1. tetragonal Ba5OSb2Se (space group P4/mmm): hybrid DFT (HSE06) threshold energy for strong absorption (10 per micrometer) 2.057 eV, R(589 nm) 27.42 %, optical constant n at 589 nm 3.104, Im(ñ) at 589 nm 0.514, optical constant n at 193 nm 1.363, Im(ñ) at 193 nm 1.450
2. tetragonal CaNi8Sn4Sr (space group I422): DFT (r2SCAN) lattice parameter a 7.751 Å, c-axis lattice parameter 7.751 Å, mass density 7.646 g/cm³, avg. NN distance rNN 2.594 Å, min. Ca–1NN distance 3.059 Å, distance from calcium to the furthest atom in its first coordination sphere 3.059 Å
3. hexagonal GePdTi (space group P-6m2): DFT (r2SCAN) density of states within about 0.2 eV of the Fermi energy 0.449 states/eV per atom, average Fermi velocity 4.076 10⁵ m/s, energy per atom referenced to the Pnma structure 85.62 meV per atom
4. tetragonal Ag5TaZn4 (space group P4/mmm): DFT (r2SCAN) density of states within about 0.2 eV of the Fermi energy 0.353 states/eV per atom
5. cubic InS (space group F-43m), 1.5 GPa: DFT (LDA) density of states within about 0.2 eV of the Fermi energy 0.606 states/eV per atom, average Fermi velocity 4.482 10⁵ m/s
6. trigonal HfSe3TeV (space group P3m1): rVV10 density of states within about 0.2 eV of the Fermi energy 0.464 states/eV per atom, spin polarization around the Fermi energy 74.04 %, arithmetic mean of the Voigt and Reuss shear moduli 18.86 GPa, E_Hill 47.88 GPa, C11 87.74 GPa, C12 34.19 GPa
7. hexagonal Fe6GaGe (space group P-6m2), -3% (0001) biaxial strain, out-of-plane dimension fixed: WC net spin moment 1.53 μ_B/atom
8. hexagonal Co6Si4V (space group P-6m2): PET-OMat-S (machine-learned potential) C44 116.5 GPa, Hill-averaged Poisson ratio 0.305, polycrystalline longitudinal sound velocity 7.064 km/s, S-wave velocity of the polycrystalline material 3.740 km/s, elastic Debye temperature θD 550.7 K
9. triclinic C14H10As4 (space group P-1): TASK electron band mass 0.56 m_e
10. cubic O3W (space group Pm-3m), 10 GPa: DFT (r2SCAN) (remark: doubtful) hole conductivity effective mass (directional harmonic mean) 1.606 m_e
11. tetragonal H4K2Zn (space group I4/mmm): DFT-PBEsol (remark: without LO-TO splitting) highest Γ-point phonon frequency 1052 cm-1
12. cubic TeZn (space group F-43m): DFT-PBEsol atomic volume 27.9 A^3/atom; vs experiment: volume 28.22 Å³/atom (diffraction)